Formula	Space group	Case	expt.	Method	Remark	Result
LiAgSb2	P4/nmm	-	-	LAK	doubtful: it includes the strain energy of another functional's geometry	ΔH_f 0.02 eV per atom
rhombohedral calcium cyanamide	R-3m	under 8 GPa	CaCN2 (R-3m) at ambient pressure: volume = 14.54 Å³/atom (diffraction)	PET-OMat-S (machine-learned potential)	-	mean atomic volume 13.5 Å³ per atom
2H-CuInO2	P63/mmc	-	-	PBEsol	-	theoretical minimum direct band gap 0.691 eV
MgCu2-type W2Zr	-	-	volume = 18.36 Å³/atom (diffraction)	PBEsol	-	mean atomic volume 18.1 Å³ per atom
B2 cobalt aluminide	-	-	bulk modulus = 162 GPa (CsCl type)	PBEsol	-	bulk modulus 194 GPa
rutile-type iridium oxide	-	under 9 GPa	IrO2 (rutile, P42/mnm) at ambient pressure: a = 4.49, c = 3.14 Å; IrO2 (tetragonal, P42/mnm) at ambient pressure: density = 11.66 g/cm³	PBEsol	-	lattice parameter a 4.431 angstrom; cell parameter along the c axis 3.150 angstrom; density 12.04 g cm⁻³; average nearest-neighbour interatomic distance 1.938 angstrom; minimum distance from O to its nearest neighbors 1.938 angstrom; maximum first-shell bond length around oxygen 1.977 angstrom
RhPtIr2	P4/mmm	-	-	r2SCAN	-	ΔH_f 0.25 eV per atom
rock-salt SrSe	Fm-3m	-	-	PBE	-	harmonic average of the effective mass of holes over crystal directions 0.421 m0
CsAu	Pm-3m	-2.4% biaxial strain in the (110) plane	-	HSE06@PBE	-	theoretical minimum direct band gap 1.279 eV
B2 PdCu	Pm-3m	-	-	PBEsol	-	average electron speed at the Fermi level 3.773 10⁵ m/s; ħω_p (directional average) 5.995 eV; direction-averaged ρλ 8.459 10⁻¹⁶ Ω m²
cubic AlPd2Sc	Fm-3m	in the ScAg2Al lattice	-	LDA	-	theoretical electronic band gap 0.00 eV
AlB2-type TiB2	P6/mmm	+2% biaxial strain in the (0001) plane, other dimensions held	-	PBE	-	c-axis resistivity scaling figure of merit (ρ_0λ) 28.80 10⁻¹⁶ Ω m²; strain energy E_s 14.48 meV atom⁻¹; average in-plane stress (tensile positive) 13.16 GPa
rhombohedral dicalcium nitride	R-3m	-	bulk modulus = 45 GPa (synchrotron powder XRD in a diamond-anvil cell at room temperature)	PBEsol	-	bulk modulus 36 GPa
D022 titanium trialuminide	-	under biaxial strain of -0.75% in the (001) plane	-	SevenNet-l3i5 (machine-learned potential)	-	strain energy E_s 1.174 meV atom⁻¹; average in-plane stress (tensile positive) -1.603 GPa
trigonal Al2BP3	P3m1	under biaxial strain of -1.6% in the (0001) plane	-	PBEsol	-	strain along the (0001) plane normal 0.736 %
rock-salt RbBr	Fm-3m	-	band gap = 7.4 eV (rocksalt)	GW (G0W0@PBE)	-	theoretical minimum direct band gap 6.935 eV
Cu2RhPt	I4/mmm	-	-	SevenNet-l3i5 (machine-learned potential)	doubtful: it relaxed to a cell whose proportions differ from the given one's by over 8%	bulk modulus 173 GPa
ScAlN2	R3m	+0.5% uniaxial strain along [1-100]	-	PBEsol	doubtful	electron effective mass 1.69 m0
trigonal GaBPSb	P3m1	-4.5% uniaxial deformation along [0001]	-	PBEsol	-	mean atomic volume 18.3 Å³ per atom
tetragonal HfTiCAs	P4/mmm	-	-	SevenNet-0 (machine-learned potential)	-	arithmetic mean of the Voigt and Reuss shear moduli 83.92 GPa; E_VRH 219.7 GPa; c11 269.2 GPa; c12 183.2 GPa; c13 85.60 GPa; c33 493.2 GPa
rock salt hafnium nitride	-	[001] axis strained by +3%, remaining dimensions unchanged	-	r2SCAN	-	resistivity–mean free path product in the basal plane 6.580 10⁻¹⁶ Ω m²; c-axis resistivity scaling figure of merit (ρ_0λ) 7.086 10⁻¹⁶ Ω m²; strain energy E_s 17.42 meV atom⁻¹; σ (uniaxial, tension positive) 15.25 GPa
OsSe2	P42/mnm	-	OsSe2 (Pa-3): volume = 17.52 Å³/atom (diffraction)	PBEsol	-	mean atomic volume 20.1 Å³ per atom
tetragonal Al2GaSb2As	I-4m2	-	-	PBEsol	-	ΔH_f -0.19 eV per atom
rhombohedral GaBAs2	R3m	under biaxial strain of -2.25% in the (0001) plane	-	revPBE	-	mean atomic volume 18.4 Å³ per atom
SnSi3	P3m1	on the lattice of GeSi3	-	SCAN	doubtful	electronic DOS in a window of about ±0.2 eV centered on the Fermi energy 0.060 states/eV per atom
YLu2B6	R-3m	-	-	PBEsol	-	ΔH_f -0.70 eV per atom
orthorhombic Pd4SrBaAs4	Cmmm	-	-	PBE	-	electronic DOS in a window of about ±0.4 eV centered on the Fermi energy 0.443 states/eV per atom
trigonal Nb2Ru3Ti	P-3m1	-	-	PBEsol	-	mean atomic volume 15.0 Å³ per atom
β-cristobalite-type germanium dioxide	I-42d	-	GeO2 (amorphous): Poisson's ratio = 0.21, longitudinal speed of sound = 3.61 km/s (290 K); GeO2 (rutile, P42/mnm): transverse speed of sound = 4.85 km/s (polycrystal); GeO2 (tetragonal, P42/mnm): Debye temperature = 870 K	PBEsol	-	c33 46.93 GPa; c44 16.71 GPa; ν_H 0.236; longitudinal wave velocity of the polycrystalline aggregate 3.700 km/s; transverse acoustic velocity v_T in polycrystalline form 2.175 km/s; Debye temperature Θ_D from the average sound velocity 284.1 K
Heusler TiRu2Al	Fm-3m	-	-	r2SCAN	-	EPC constant λ 0.523; 300 K electron mean free path 4.006 nm
ceria (CeO2)	Fm-3m	under biaxial strain of -0.75% in the (001) plane	unstrained CeO2 (Fm-3m): volume = 13.18 Å³/atom (298 K, diffraction)	SevenNet-l3i5 (machine-learned potential)	-	mean atomic volume 13.5 Å³ per atom
wurtzite boron nitride	-	-	BN (F-43m): volume = 5.91 Å³/atom (diffraction)	r2SCAN	-	mean atomic volume 5.9 Å³ per atom